{"compound": "ScHfRuRh", "space_group": "F-43m", "method": "DFT-r2SCAN", "magnetic moment per atom [Bohr magnetons per atom]": 0.0}
{"compound": "AgPtF6", "space_group": "P-1", "method": "DFT-r2SCAN", "bulk modulus K [GPa]": 35}
{"compound": "Sc2InO", "space_group": "P63/mmc", "system": "temperature: 300, mass of: In, mass: 45.0", "method": "Boltzmann equation in r²SCAN, with In's mass set to 45", "remark": "without scattering by electrons; metallic, and in good metals electrons carry most of the heat; the lattice part leaves out scattering by electrons, so may be too high", "κ_l,avg (300 K, BTE, r2SCAN, mass of one element modified) [W/(m K)]": 14.01, "maximum directional κ_L at 300 K from the r2SCAN phonon Boltzmann transport equation with one element's mass modified [W/(m K)]": 15.81, "lattice thermal conductivity along the least conductive direction at 300 K (BTE, r2SCAN, one element's atomic mass modified) [W/(m K)]": 10.43, "lattice thermal conductivity anisotropy κ_max/κ_min at 300 K with one element's mass changed (BTE, r2SCAN)": 1.52, "isotopically pure average lattice thermal conductivity at 300 K (r2SCAN, BTE, one element's mass changed) [W/(m K)]": 14.04, "BTE-calculated LTC along the a axis at 300 K using r2SCAN with one element assigned a different mass [W/(m K)]": 15.81}
{"compound": "Cu2CdGeTeS3", "space_group": "Cm", "method": "DFT-r2SCAN", "lattice thermal conductivity along the a axis at 300 K from the Boltzmann transport equation with r2SCAN [W/(m K)]": 3.72, "κ_lat,b (300 K, BTE, r2SCAN) [W/(m K)]": 3.65, "c-axis lattice thermal conductivity at 300 K from the Boltzmann transport equation with r2SCAN [W/(m K)]": 3.31, "phonon mean free path at 50% cumulative lattice thermal conductivity at 300 K (BTE, r2SCAN) [nm]": 130.4, "r2SCAN-BTE orientationally averaged lattice thermal conductivity at 300 K in the isotopically pure limit [W/(m K)]": 3.56, "four-phonon contribution to the total scattering rate of heat-carrying phonons at 300 K (BTE, r2SCAN) [%]": 15.2}
{"compound": "TiTeS", "space_group": "P21/m", "method": "r²SCAN+D4", "isolated-layer ionization energy IE (work function if metallic) [eV]": 5.20, "vacuum level difference across the freestanding monolayer [eV]": 0.00, "calculated E_g(monolayer) − E_g(bulk) [eV]": 0.00, "2D magnetization M_2D of a freestanding layer [μB per nm²]": 0, "exfoliation energy normalised by in-plane area [meV/Å²]": 17.0}
{"compound": "Cu2HgGeTeSe3", "space_group": "Cm", "method": "DFT-r2SCAN", "λ (r2SCAN, 0.1 holes/atom)": 0.27, "logarithmic average phonon frequency ω_log at 0.1 holes per atom in r2SCAN [meV]": 9.2, "r2SCAN superconducting transition temperature from anisotropic theory with 0.1 holes per atom [K]": 0.0, "r2SCAN T_c for p-type doping of 0.1 holes per atom [K]": 0.0}
{"compound": "magnesium cyanamide", "space_group": "R-3m", "method": "rev-vdW-DF2", "magnetic moment per atom [Bohr magnetons per atom]": 0.0}
{"compound": "US2O9", "space_group": "P-1", "method": "r²SCAN+rVV10", "bulk modulus K [GPa]": 35}
{"compound": "ScZr3", "space_group": "Pm-3m", "method": "DFT-PBEsol", "calculated VBM–CBM gap [eV]": 0.0}
{"compound": "DyV2Fe10", "space_group": "Immm", "system": "(110) surface", "method": "DFT-r2SCAN", "specific surface energy [J m-2]": 2.3}
{"compound": "NaTc3As2", "space_group": "P6/mmm", "method": "DFT-r2SCAN", "heat of formation [eV atom⁻¹]": 0.1}
{"compound": "Sr2Zn7Al", "space_group": "P-4m2", "method": "DFT-r2SCAN", "heat of formation [eV atom⁻¹]": -0.3}
{"compound": "half-Heusler TaCoSn", "space_group": "F-43m", "system": "temperature: 300", "method": "DFT-r2SCAN", "c-axis lattice thermal conductivity at 300 K from the Boltzmann transport equation with r2SCAN [W/(m K)]": 23.20, "experiment": "thermal conductivity 5.7 W/(m K) (300 K, less the electrons' part)"}
{"compound": "CuAlSeS", "space_group": "Cc", "method": "DD-r²SCANH with spin-orbit coupling", "calculated VBM–CBM gap [eV]": 3.0}
{"compound": "Th5C", "space_group": "R-3m", "method": "DFT-r2SCAN", "magnetic moment per atom [Bohr magnetons per atom]": 0.0}
{"compound": "GeBrF", "space_group": "Pnma", "method": "r²SCAN+rVV10", "cell volume per atom [A^3/atom]": 23}
{"compound": "ScBC", "space_group": "P63/mmc", "system": "compare: mixture", "method": "DFT-PBEsol", "PBEsol equilibrium volume [A^3/atom]": 8.73, "E_f (PBEsol) [eV atom⁻¹]": -0.716}
{"compound": "Mo2Si", "space_group": "I4/mcm", "method": "DFT-r2SCAN", "r2SCAN electron-phonon resistivity at 300 K in the lowest-resistivity direction, including any SOC correction [μΩ-cm]": 21.25}
{"compound": "Ti3Co4Cu", "space_group": "R-3m", "method": "DFT-r2SCAN", "magnetic moment per atom [Bohr magnetons per atom]": 0.0}
{"compound": "ordered Mg0.75Zn0.25O", "space_group": "Cm", "method": "DFT-HSE06", "cell volume per atom [A^3/atom]": 12}
{"compound": "K3V3O8", "space_group": "P-3m1", "method": "r²SCAN+DMFT at 600 K with no U on the anions", "solar absorptance α_s of a 200 nm thick film (DMFT) [%]": 42.6}
{"compound": "GdFe4B(11-21)", "space_group": "P6/mmm", "method": "DFT-r2SCAN", "specific surface energy [J m-2]": 2.3}
{"compound": "Li3MoO4", "space_group": "P-1", "method": "DFT-r2SCAN", "bulk modulus K [GPa]": 92}
{"compound": "Ti3N2", "space_group": "R-3c", "system": "(10-14) surface", "method": "DFT-r2SCAN", "specific surface energy [J m-2]": 2.5}